Computed values

When ordered Hf0.25Zr0.5Ti0.25Se2 in P-4m2, #115 is calculated with MACE-MPA-0 (machine-learned potential), the formation enthalpy is -0.96 eV/atom. We ran GGA-PBE on Y3Sc2AlN6 in P3m1 (P3m1 order with 7% unlike pairs) and found that its formation enthalpy is -1.58 eV/atom. We ran GGA-PBE on MnPtAs in P-62m, #189 (FM spin arrangement) (remark: doubtful) and found that its formation enthalpy is -0.18 eV/atom. We ran GGA-PBEsol on Ba2FeMoSe6 in I4/m, #87 (remark: doubtful) and found that its formation enthalpy is -0.91 eV/atom. We ran GGA-PBE on ordered Sc0.5Al0.5N in Fd-3m, #227 (remark: doubtful: it includes the strain energy of another functional's geometry) and found that its formation enthalpy is -1.48 eV/atom. When TiMoB3 in Cmcm, #63 is calculated with GGA-PBEsol, the formation enthalpy is -0.67 eV/atom. When ZrSi5C5Sn in Cm, #8 is calculated with GGA-PBEsol, the formation enthalpy is 0.12 eV/atom. When GaTaGe2 in P6_3mc, #186 is calculated with GGA-PBE, the formation enthalpy is 0.33 eV/atom. When Sn2GeC in P3m1 is calculated with rSCAN (remark: doubtful: it includes the strain energy of another functional's geometry), the formation enthalpy is 0.65 eV/atom. We ran vdW-DF2 on Hf2ZrO6 in P-3m1, #164 (remark: doubtful: it includes the strain energy of another functional's geometry) and found that its formation enthalpy is -3.71 eV/atom. When BaZnF4 (barium zinc fluoride) in R-3m, #166 is calculated with GGA-PBEsol, the formation enthalpy is -2.89 eV/atom. We ran GGA-PBEsol on CoPt3Ni4Si8 in Pm, #6 and found that its formation enthalpy is -0.65 eV/atom. When SrPbY4O8 in Amm2, #38 is calculated with r²SCAN (remark: doubtful: it includes the strain energy of another functional's geometry), the formation enthalpy is -3.31 eV/atom. When WMoO6 in P4/n is calculated with GGA-PBEsol, the formation enthalpy is -2.07 eV/atom. When AlBN2 in P-6m2, #187 is calculated with PET-MAD-S 1.6+D3(BJ) (machine-learned potential), the formation enthalpy is -0.56 eV/atom. We ran GGA-PBE on Fe2CoAs3 in Pm, #6 and found that its formation enthalpy is -0.25 eV/atom. When ordered Mg0.5Zn0.5S0.25Se0.75 in Pm, #6 is calculated with SevenNet-l3i5 (machine-learned potential), the formation enthalpy is -1.01 eV/atom. When Na2HCl in R-3m is calculated with PET-OMat-S+D3(BJ) (machine-learned potential), the formation enthalpy is -1.14 eV/atom. When CuCr2O4 (copper chromite) in Fd-3m, #227 is calculated with PBE+U, the formation enthalpy is -1.93 eV/atom. Experiment gives CuCr2O4 (tetragonal, I41/amd) a formation enthalpy of -1293.3 kJ/mol (298 K). When In2Ga4ScAlSe12 in P1, #1 is calculated with GGA-PBEsol, the formation enthalpy is -0.63 eV/atom. We ran GGA-PBEsol on FePtNi6 in Pmm2, #25 and found that its formation enthalpy is -0.05 eV/atom. We ran SevenNet-0 (machine-learned potential) on PbCaTiSnO6 in F-43m, #216 and found that its formation enthalpy is -2.24 eV/atom. We ran GGA-PBE on MnHgPI in P3m1 and found that its formation enthalpy is -0.05 eV/atom. We ran GGA-PBE on SnSi5C6 in R3, #146 (remark: doubtful: it includes the strain energy of another functional's geometry) and found that its formation enthalpy is -0.02 eV/atom. When AgMgHBr2 in P2/m, #10 is calculated with GGA-PBEsol, the formation enthalpy is -0.60 eV/atom. We ran GGA-PBE on RbSe4I in F-43m, #216 and found that its formation enthalpy is 0.13 eV/atom. When VCrN2 in P4/mmm is calculated with SevenNet-l3i5 (machine-learned potential), the formation enthalpy is -0.75 eV/atom. When ordered W0.5Mo0.5Te2 in P-6m2, #187 is calculated with r2SCAN+rVV10, the formation enthalpy is -0.19 eV/atom. When YScO3 in Imma is calculated with r²SCAN, the formation enthalpy is -3.83 eV/atom. We ran GGA-PBE on PbGe in I-4m2, #119 and found that its formation enthalpy is 0.29 eV/atom. When AgSb2AlSe5 in P3m1 is calculated with TPSS (remark: doubtful: it includes the strain energy of another functional's geometry), the formation enthalpy is -0.34 eV/atom. We ran PET-OMAD-S (machine-learned potential) on rhombohedral molybdenum disulfide (remark: doubtful: it includes the strain energy of another functional's geometry) and found that its formation enthalpy is -0.98 eV/atom. Experimentally, MoS2 (P63/mmc) has a formation enthalpy of -276 kJ/mol.